First-principles data

Q: What does DFT-PBE give for 2H-silicon carbide (P63mc, no. 186) (started as wurtzite)?
A: The calculated E_g^dir is 3.942 eV.
Measurements on SiC (3C, F-43m) find a smallest direct gap of 6.0 eV (298 K).

Task: estimate the DFT-PBE result for TiSnPt2S8 (C2/m, no. 12) (+3.6% biaxial strain in the (001) plane).
Answer: calculated E_g^dir 0.608 eV

Q: What does DFT-PBE give for ScYGaN3 (C2/c, no. 15) (on the lattice of ScInGaN3)?
A: The calculated E_g^dir is 0.939 eV.

Task: estimate the GW (G₀W₀@PBEsol) result for SnSi3O8 (C2/m, no. 12).
Answer: calculated E_g^dir 5.326 eV

Task: estimate the HSE06@PBE result for LaYGa2O6 (P4/mmm, no. 123) (at 3 GPa).
Answer: calculated E_g^dir 4.921 eV

Q: What does DFT (LDA) give for magnesium titanate (C2/m, no. 12)?
A: The calculated E_g^dir is 3.890 eV.
Experiment gives MgTiO3 (R-3) a band gap of 3.7 eV (298 K).

Task: estimate the AM05 result for InGaPAs (Pmm2, no. 25) (remark: doubtful: the gap is so narrow that the bands may be crossed or inverted).
Answer: calculated E_g^dir 0.071 eV

Q: What does DFT-r2SCAN give for HfSnO4 (P4/mmm)?
A: The calculated E_g^dir is 1.518 eV.

Q: What does HSE06@PBE give for GaAlN2 (P3m1, no. 156) (+1.5% biaxial strain in the (0001) plane)?
A: The calculated E_g^dir is 3.607 eV.

Task: estimate the PBE0@PBE result for double perovskite strontium magnesium tungstate (I4/m, no. 87).
Answer: calculated E_g^dir 5.456 eV
When Sr2MgWO6 (I4/m) is measured, the optical gap is 3.6 eV (at room temperature, from the onset of optical absorption).

Task: estimate the DFT-HSE06 result for a two-dimensional (2D) nanosheet of sodium tetraiodoaluminate.
Answer: calculated E_g^dir 2.787 eV

Task: estimate the DFT-HSE06 result for HfSnSe4 (P-3m1, no. 164).
Answer: calculated E_g^dir 1.659 eV

Task: estimate the HSE06@PBE result for wurtzite lithium chloride.
Answer: calculated E_g^dir 7.293 eV
Experimentally, LiCl (Fm-3m) has a band gap of 9.5 eV (approximate, exciton absorption not clearly separated, optical absorption).

Q: What does DFT-PBE give for tetragonal barium titanate (+3% biaxial strain in the (100) plane, other dimensions held)?
A: The calculated E_g^dir is 2.326 eV.
Experimentally, unstrained BaTiO3 (P4mm) has a smallest direct gap of 3.05 eV (298 K, optical absorption).

Q: What does PBE0 give for InGa3Se3S (P3m1, no. 156) (+1.5% uniaxial strain along [0001], other dimensions held)?
A: The calculated E_g^dir is 2.445 eV.

Task: estimate the DFT (LDA) result for In2AlGaO6 (R3, no. 146) (+2.4% biaxial strain in the (0001) plane).
Answer: calculated E_g^dir 2.001 eV